Compound  Space group  Functional  Result  expt.
Sr4Zr4O11  P1  r²SCAN  slope of Eg versus pressure 5.2 meV/GPa; calculated volumetric deformation potential of the energy gap -0.73 eV; calculated volume deformation potential of the minimum direct band gap 0.05 eV; bulk modulus under hydrostatic loading 140 GPa  -
orthorhombic magnesium aluminum sulfide MgAl4S7  Pmn21, orthorhombic  r²SCAN  slope of Eg versus pressure -1.3 meV/GPa; calculated volumetric deformation potential of the energy gap 0.03 eV; calculated volume deformation potential of the minimum direct band gap 0.13 eV; bulk modulus under hydrostatic loading 26.8 GPa  -
YAP (yttrium orthoaluminate)  -  r²SCAN  slope of Eg versus pressure 7.6 meV/GPa; calculated volumetric deformation potential of the energy gap -1.59 eV; calculated volume deformation potential of the minimum direct band gap -1.22 eV; bulk modulus under hydrostatic loading 209 GPa  bulk modulus = 192 GPa
trigonal CsK2ScP2O8  P-3m1, trigonal  r²SCAN  slope of Eg versus pressure 24.2 meV/GPa; calculated volumetric deformation potential of the energy gap -1.52 eV; calculated volume deformation potential of the minimum direct band gap -2.08 eV; bulk modulus under hydrostatic loading 62.9 GPa  -
3C-silicon carbide  -  r²SCAN  slope of Eg versus pressure -2.9 meV/GPa; calculated volumetric deformation potential of the energy gap 0.67 eV; calculated volume deformation potential of the minimum direct band gap -1.28 eV; bulk modulus under hydrostatic loading 227 GPa  pressure slope of the gap = -4 meV/GPa (3C, indirect gap, initial slope at zero pressure, corrected for TO(X) phonon shift, optical absorption), bulk modulus = 237 GPa (3C zinc blende, powder XRD in diamond anvil cell)
orthorhombic MnSbO4  Cmmm, orthorhombic  r2SCAN+U  slope of Eg versus pressure -32.9 meV/GPa; calculated volumetric deformation potential of the energy gap 4.64 eV; calculated volume deformation potential of the minimum direct band gap 4.82 eV; d ln M/d ln V 0.22; bulk modulus under hydrostatic loading 141 GPa  -
monoclinic potassium thallium bromide KTl5Br6  C2/m, monoclinic  r2SCAN+rVV10  slope of Eg versus pressure -149 meV/GPa; calculated volumetric deformation potential of the energy gap 3.16 eV; calculated volume deformation potential of the minimum direct band gap 2.96 eV; bulk modulus under hydrostatic loading 21.2 GPa  -
triclinic HgAsP  P1, triclinic  r²SCAN  slope of Eg versus pressure -168 meV/GPa; calculated volumetric deformation potential of the energy gap 5.26 eV; calculated volume deformation potential of the minimum direct band gap 4.28 eV; bulk modulus under hydrostatic loading 31.3 GPa  -